Calculated properties

formula, symmetry, system, experiment, functional, remark, result
YCo4B, #191, -, "ordered moment = 1.6 μB (powder, for Co, neutron diffraction), saturation moment per atom = 0.442 μB (CeCo4B type, 4.2 K)", r²SCAN, the magnetic order is undecided, largest atomic moment 1.92 μB; magnetisation 0.71 T; size of the spin polarisation at Fermi level 24 %
La5Ge4, #62, -, -, r2SCAN+rVV10, -, largest atomic moment 0.13 μB; magnetisation 0.04 T; size of the spin polarisation at Fermi level 18 %
(321)-oriented Nd3Au3Sb4 surface, #220, -, -, r2SCAN+rVV10, may be polar, surface energy 1.22 J/m²
CsY3Cu2Te6, #12, -, -, r2SCAN+rVV10, -, volume 32.3 Å³ per atom
rutile SnO2, -, -, density = 6.9 g/cm³ (tetragonal), r2SCAN+U, -, density 6.90 g/cm³; energy above competing phases -544 meV/atom
Mg3Ag7In2, #139, -, -, r²SCAN, -, density 7.98 g/cm³; energy above competing phases 1 meV/atom; cohesive energy 2.65 eV/atom; states at Fermi level 0.25 per eV per atom
Sr2Ag2In, C2/c, -, -, r²SCAN, -, density 5.93 g/cm³; energy above competing phases 1 meV/atom; cohesive energy 2.74 eV/atom; states at Fermi level 0.62 per eV per atom
(331)-oriented Ti2TcOs surface, #225, -, -, r2SCAN+rVV10, -, work function 4.28 eV
CdZn11Ti24O60, #44, -, -, r²SCAN, -, density 3.81 g/cm³; energy above competing phases 115 meV/atom; cohesive energy 5.92 eV/atom
(110)-oriented ScCu2 surface, #139, -, -, r²SCAN, -, work function 3.94 eV
CsYF4, Cmcm, (010) surface, -, r²SCAN, -, surface energy 0.21 J/m²
(321)-oriented A15 Nb3Si surface, #223, -, -, PBEsol, -, surface energy 2.38 J/m²
Ba6ZnHf(BO3)6, R-3, -, -, r²SCAN, -, volume 13.7 Å³ per atom
Nb2VSe4, #12, -, -, r2SCAN+rVV10, -, density 6.69 g/cm³; energy above competing phases 15 meV/atom; cohesive energy 5.25 eV/atom; states at Fermi level 0.31 per eV per atom
(130)-oriented MnO2 surface, #87, -, -, r²SCAN, -, surface energy 1.12 J/m²
Bi7CoAl8(BO3)16, C2, -, -, r²SCAN, -, energy of formation -2.43 eV per atom
magnesiochromite (MgCr2O4), -, -, volume = 10.33 Å³/atom (diffraction), r2SCAN+U+rVV10, -, volume 10.3 Å³ per atom
MgGe4O9, #150, -, -, HSE06, -, computed least direct gap 4.31 eV; computed band gap with spin-orbit coupling 4.25 eV
(011)-oriented Sr3(BO3)2 surface, #58, -, -, r²SCAN, -, surface energy 0.68 J/m²
AlSiCN, #160, -, -, HSE06, -, volume 10.4 Å³ per atom
ZrV15P64, C2, -, -, r²SCAN, -, energy of formation -0.44 eV per atom
Er3Ni6Si2, #229, -, -, "r2SCAN, for its lowest face", -, surface energy 1.76 J/m²; work function 3.53 eV
(103)-oriented La3Bi2Te surface, #71, -, -, r2SCAN+rVV10, -, work function 3.13 eV
(210)-oriented LuCuO3 surface, #62, -, -, r2SCAN+U, -, surface energy 1.36 J/m²